{"compound": "PtSn2", "space_group": "P-3m1", "method": "PBE+D3(BJ)", "cell volume per atom [Å³/atom]": 22.6, "experiment": "PtSn2 (Fm-3m): volume 22.25 Å³/atom (diffraction)"}
{"compound": "GaP", "space_group": "R-3m", "system": "biaxially strained by +2% in the (11-20) plane, cell otherwise fixed", "method": "HSE06@PBE", "calculated smallest direct gap [eV]": 1.876, "experiment": "unstrained GaP (F-43m): smallest direct gap 2.74 eV (gap at the Γ point)"}
{"compound": "CdPb2S3", "space_group": "P-3m1", "method": "PBE", "ρ_calc [g/cm3]": 6.972, "avg. NN distance r_NN [Å]": 2.898, "a [Å]": 4.116, "lattice parameter c [Å]": 20.23, "⟨d_NN⟩ (Cd site, 6-fold coordination) [Å]": 2.801}
{"compound": "ZnCd3S4", "space_group": "Pm", "system": "biaxial ε_∥ = +0.5%, (001) plane", "method": "PBE", "conduction-band effective mass [m_e]": 0.13}
{"compound": "moissanite-6H (SiC)", "system": "biaxial ε_∥ = -2%, (0001) plane", "method": "PBEsol", "(0001) out-of-plane strain [%]": 0.440}
{"compound": "Ti2TaHfSi4", "space_group": "Pmmm", "method": "PW91", "electronic density of states near the Fermi level (within about 0.2 eV) [states/eV per atom]": 0.566}
{"compound": "PbMgO2", "space_group": "P4mm", "method": "LDA", "conduction-band effective mass [m_e]": 0.35}
{"compound": "ZrC", "space_group": "Fm-3m", "system": "on the lattice of TaC", "method": "r2SCAN", "electronic density of states near the Fermi level (within about 0.2 eV) [states/eV per atom]": 0.123}
{"compound": "Al2Cu", "space_group": "I4/mmm", "system": "using the RuAl2 cell parameters", "method": "PBE+SOC", "electronic density of states near the Fermi level (within about 0.2 eV) [states/eV per atom]": 0.410, "average Fermi velocity [10⁵ m/s]": 9.980}
{"compound": "Ti4AlN3", "space_group": "P63/mmc", "system": "+0.8% biaxial strain in the (0001) plane", "method": "PBEsol", "(0001) out-of-plane strain [%]": -0.439}
{"compound": "V2O5", "space_group": "Pbam", "system": "under 10 GPa pressure", "method": "PBEsol", "cell volume per atom [Å³/atom]": 10.3, "experiment": "V2O5 (Pmmn) at ambient pressure: volume 12.65 Å³/atom (diffraction)"}
{"compound": "AuS", "space_group": "F-43m", "method": "PBE", "polycrystalline shear wave velocity [km/s]": 0.700, "Debye characteristic temperature from elastic data [K]": 83.83}
{"compound": "RuSrO3", "space_group": "I4/mcm", "method": "revPBE", "magnetic moment [μ_B/atom]": 0.36, "experiment": "RuSrO3 (orthorhombic distorted perovskite (GdFeO3 type), Pnma): saturation moment per atom 0.28 μB (high-field magnetization)"}
{"compound": "InGe2SbS5", "system": "sheet", "method": "LAK", "remark": "doubtful", "conduction band minimum below the vacuum level [eV]": 5.01}
{"compound": "AlGa3O6", "space_group": "Cm", "system": "+1.5% strain applied along the [001] axis", "method": "HSE06@PBE", "calculated band gap [eV]": 4.08, "experiment": "Al0.5Ga1.5O3 (alloy, monoclinic beta, C2/m): band gap 5.15 eV (film, XPS energy loss onset)"}
{"compound": "WN", "space_group": "P63/mmc", "method": "PBEsol", "cell volume per atom [Å³/atom]": 10.0, "experiment": "WN (P-6m2): volume 10.23 Å³/atom (diffraction)"}